When the (321) surface of La12Ni6Ga (Im-3) (no spin) is calculated with r2SCAN, the surface energy σ is 0.87 J m-2.
When Hf3Ni4As4 (Pm) is calculated with r2SCAN+rVV10, the elongation of the equilibrium crystal shape is 1, the equilibrium morphology flatness is 1.187, the proportion of the equilibrium particle surface occupied by the dominant facet type is 21 %, the mean surface energy of the equilibrium morphology is 1.71 J m-2, the energy of formation for a particle 5 nanometres in size is -0.591 eV per atom and the sphericity Ψ of the equilibrium particle shape is 0.94.
We ran r2SCAN on Mg8FeIr7F48 (R-3) (remark: the magnetic order is undecided) and found that its total magnetic moment per atom is 0.05 μB/atom.
We ran G0W0 from r2SCAN on HfSi2O6 (Ibam) and found that its computed direct–fundamental quasiparticle gap difference (G₀W₀, electron–hole interaction neglected) is 0.25 eV.
When the (110) facet of CsCl-type ThBi is calculated with r2SCAN, the surface energy σ is 0.68 J m-2.
We ran r2SCAN+rVV10 on Sc11Nb3O24 (P1) and found that its computed energy band gap is 3.72 eV.
We ran r2SCAN+rVV10 on rucklidgeite (PbBi2Te4) (R-3m) and found that its shear modulus G is 21 GPa and its elastic modulus is 53 GPa.
When Ge2Te3 (P-31m) is calculated with r2SCAN+rVV10, the formation enthalpy is -0.04 eV per atom.
When Zr8C4O3 (C2/m) is calculated with r2SCAN, the density is 6.80 g cm⁻³, the energy above the convex hull of competing phases is 50 meV atom⁻¹, the energy of cohesion is 7.34 eV per atom and the electronic DOS g(E_F) is 0.34 per eV per atom.
When the (110) facet of MgRh2Ge (Fm-3m) is calculated with RPA, on RPBE's structures, the CO adsorption energy E_ads calculated within the random-phase approximation (RPA) is -1.45 eV.
When cubic yttrium sesquioxide is calculated with r2SCAN+rVV10, the compression modulus is 152 GPa. As measured, Y2O3 (Ia-3) has a bulk modulus of 147 GPa (C-type cubic bixbyite, powder, high-pressure XRD).
We ran r2SCAN on Zr6O2N (Pnnm) and found that its specific surface energy of the easiest face in its most favourable termination is 1.73 J m-2 and its work function of the most stable termination of the lowest-energy surface is 3.01 eV.